Calculated properties

Within DFT-r2SCAN, Al2PAs (space group Pmn21) is found to have an atomic volume of 22 Å³/atom.
Ga2ScInN4 (space group R3m) was studied in DFT-PBE, where its atomic volume equals 11 Å³/atom.
Within DFT-PBEsol, 14H-SiC (space group P3m1) (-1.6% biaxial strain in the (0001) plane) is found to have an atomic volume of 10 Å³/atom. Experimentally, unstrained SiC (P3m1) has a volume of 10.35 Å³/atom (diffraction).
Zr2GeSiO8 (space group Cmm2) was studied in SevenNet-l3i5 (machine-learned potential), where its atomic volume equals 11 Å³/atom.
Within DFT-PBEsol, PdMn (space group P4/mmm) is found to have an atomic volume of 14 Å³/atom. In experiments on it, the volume is 14.84 Å³/atom (diffraction).
HfZrTa2O8 (space group Pm) was studied in DFT-PBEsol, where its atomic volume equals 11 Å³/atom.
cubic BaNbO3 was studied in DFT-PBEsol, where its atomic volume equals 14 Å³/atom. Measurements on it find a volume of 13.18 Å³/atom (diffraction).
Within rSCAN, La2Bi (space group I4/mmm) is found to have an atomic volume of 34 Å³/atom.
open-framework Si (Si24) was studied in SevenNet-0 (machine-learned potential), where its atomic volume equals 22 Å³/atom. When Si (Fd-3m) is measured, the volume is 20.02 Å³/atom (diffraction).
Cd3STe2 (space group Cm) (at 2 GPa) was studied in optB88-vdW, where its atomic volume equals 31 Å³/atom.
MgScS2I (space group I-4m2) was studied in PET-MAD-S 1.6 (machine-learned potential), where its atomic volume equals 27 Å³/atom.
Within DFT-PBE, InSb is found to have an atomic volume of 37 Å³/atom. As measured, InSb (F-43m) has a volume of 33.98 Å³/atom (diffraction).
ZrSnTe4 (space group P-4m2) was studied in DFT-PBEsol, where its atomic volume equals 31 Å³/atom.
CoFeNi2 (space group P4mm) was studied in DFT-PBE, where its atomic volume equals 11 Å³/atom.
Within DFT-PBEsol, PdNiGeSi (space group Pmn21) (+0.8% biaxial strain in the (001) plane) is found to have an atomic volume of 14 Å³/atom.
Within DFT-PBE, Zr2AgNi (space group P4/mmm) is found to have an atomic volume of 18 Å³/atom.
delta-AuSn (space group P63/mmc) was studied in DFT-r2SCAN, where its atomic volume equals 23 Å³/atom. Experimentally, AuSn (P63/mmc) has a volume of 22.35 Å³/atom (diffraction).
HfCo6Si2Ge4 (space group P-6m2) was studied in optB88-vdW, where its atomic volume equals 13 Å³/atom.
Within DFT-PBE, LuBi2O4Br (space group P4/mmm) is found to have an atomic volume of 17 Å³/atom. As measured, it has a volume of 16.82 Å³/atom (diffraction).
GeCd3Zn2O6 (space group P3m1) was studied in DFT-PBE, where its atomic volume equals 15 Å³/atom.
Within optB88-vdW, CuGa5Se8 (space group F-43m) is found to have an atomic volume of 23 Å³/atom.
Within DFT-PBE, CaCdF4 (space group P4/mmm) (+1.6% biaxial strain in the (100) plane) is found to have an atomic volume of 14 Å³/atom.
Within DFT (LDA), YAu2Tl (space group Fm-3m) (at 1.5 GPa) is found to have an atomic volume of 20 Å³/atom.
Within DFT-r2SCAN, BC8 Sn is found to have an atomic volume of 32 Å³/atom. In the lab, Sn (I41/amd) shows a volume of 27.06 Å³/atom (298 K, diffraction).
ScSn3Si4 (space group Pm-3m) (-1.5% biaxial strain in the (001) plane) was studied in PET-OMat-S (machine-learned potential), where its atomic volume equals 22 Å³/atom.
Within MACE-MPA-0 (machine-learned potential), ScAu2MnO4 (space group P-3m1) is found to have an atomic volume of 14 Å³/atom.
Within SevenNet-l3i5 (machine-learned potential), CuGaO2 (space group R3m) is found to have an atomic volume of 12 Å³/atom. Experiment gives CuGaO2 (R-3m) a volume of 11.32 Å³/atom (diffraction).
Ti2V2Si3Ge (space group Pm) (-2% uniaxial strain along [010]) was studied in DFT-PBE, where its atomic volume equals 14 Å³/atom.
Within DFT-PBE, Pb6S5Se (space group P-3m1) (-1.2% biaxial strain in the (0001) plane) is found to have an atomic volume of 27 Å³/atom.
Within DFT-PBEsol, PtGa4 (space group Ccce) is found to have an atomic volume of 18 Å³/atom.
calcite-type SrCO3 was studied in DFT-PBEsol, where its atomic volume equals 14 Å³/atom. As measured, SrCO3 (Pnma) has a volume of 12.84 Å³/atom (diffraction).
Within rev-vdW-DF2, SnSSe (space group P-3m1) is found to have an atomic volume of 24 Å³/atom.